## Ca3Sc2O7 [I4/mmm, #139]
HSE06 hybrid DFT results
theoretical bandgap: 0.00 eV

## Cu2InAlS4 [I-42m, #121], in the Cu2GaAlS4 lattice
evGW@r2SCAN results
theoretical bandgap: 1.91 eV

## Al2O3 [R3m], on the lattice of Ga2O3
DD-r2SCANH results
theoretical bandgap: 6.62 eV
expt.: unstrained Al2O3 (α, corundum, R-3c): band gap = 8.75 eV

## Li2Sr2PAs [P-6m2, #187]
CAM-B3LYP results
theoretical bandgap: 4.64 eV

## BaInP [P3m1, #156]
HSE06 hybrid DFT results
theoretical bandgap: 0.82 eV

## C2H3AgClN [P21/m, #11]
HSE06+D3(BJ) results
theoretical bandgap: 4.50 eV

## Cu2ZnSnS2Se2 [C2]
HISS results
theoretical bandgap: 1.55 eV

## ZrTiAg [I4mm, #107], -2% strain applied along the [100] axis
r2SCAN meta-GGA results
theoretical bandgap: 0.00 eV

## 1T-HfSe2 [P-3m1, #164]
PBE0 results
theoretical bandgap: 1.99 eV
expt.: band gap = 1.13 eV (n-type)

## Ba3MgAg2 [P4/mmm, #123]
HISS results
theoretical bandgap: 0.00 eV

## RbYTe2 [P-3m1]
SG4 results
theoretical bandgap: 1.18 eV

## Ag3TaSSe3 [R3m]
DD-r2SCANH results
theoretical bandgap: 3.14 eV

## perovskite KZnF3 [Pm-3m, #221]
PBE0 results
theoretical bandgap: 6.98 eV

## TiTaHfRu3 [P3m1, #156], in the TiTaNbRu3 lattice
HSE06 hybrid DFT results
theoretical bandgap: 0.00 eV

## Na2Rh [Fm-3m, #225], P = 4 GPa
HSE06 hybrid DFT results
theoretical bandgap: 0.00 eV

## WZrGe2 [P-6m2, #187], in the WTiGe2 lattice
DFT-LDA results
theoretical bandgap: 0.00 eV

## Ag2Al2Se2TeS [P1], at 4 GPa
CAM-B3LYP results
theoretical bandgap: 5.11 eV

## SrMg5As4 [P-3m1, #164], in the SrMg5P4 lattice
B3PW91 results
theoretical bandgap: 2.05 eV

## SrZn4Si3 [P4/mmm, #123], in the CaZn4Si3 lattice
r2SCAN+SOC results
theoretical bandgap: 0.00 eV

## InGa2Ge [Pmmm, #47]
HSE12 results
theoretical bandgap: 0.00 eV

## MgTe [R-3m, #166], ε_biax = +1% in the (0001) plane, all other strains zero
r2SCAN+D3(BJ) results
theoretical bandgap: 2.50 eV
expt.: unstrained MgTe (phase not stated): band gap = 3.49 eV

## V3Pb [Pm-3n, #223], in the V3Pt lattice
HSE06 hybrid DFT results
theoretical bandgap: 0.00 eV
expt.: unstrained V3Pb (A15, Pm-3n): band gap = 0 eV (a metal, no gap)

## TlGaSSe [R3m, #160]
r2SCAN0 results
theoretical bandgap: 1.57 eV

## Au4S4IBr3 [P1, #1]
r2SCAN+D3(BJ) results
theoretical bandgap: 0.46 eV

## NbTi2Se6 [R-3, #148]
DFT-LDA results
theoretical bandgap: 0.00 eV

## In2AlGaS4 [Cm, #8], ε_biax = +1% in the (010) plane, all other strains zero
r2SCAN meta-GGA results
theoretical bandgap: 1.38 eV

## SrAg2Al [R-3m, #166]
HSE12s results
theoretical bandgap: 0.00 eV

## pyrite-type MgO2, -3% equibiaxial strain in (001)
HISS results
theoretical bandgap: 8.07 eV
expt.: MgO2 (Pa-3): optical gap = 4.41 eV (nanostructure, UV-Vis absorption)

## CaAuLi [Imm2]
HSE06 hybrid DFT results
theoretical bandgap: 0.00 eV
expt.: CaAuLi (Pnma): band gap = 0 eV (metallic, no gap)

## Ti3S3Se2Te [R3, #146], +3.6% strain applied along the [0001] axis
r2SCAN+D3(BJ) results
theoretical bandgap: 0.00 eV

## YAu2Ge2 [I4/mmm, #139], P = 3 GPa
DFT (PBEsol) results
theoretical bandgap: 0.00 eV

## YCd2AsO6 [R3, #146]
DD-r2SCANH results
theoretical bandgap: 4.48 eV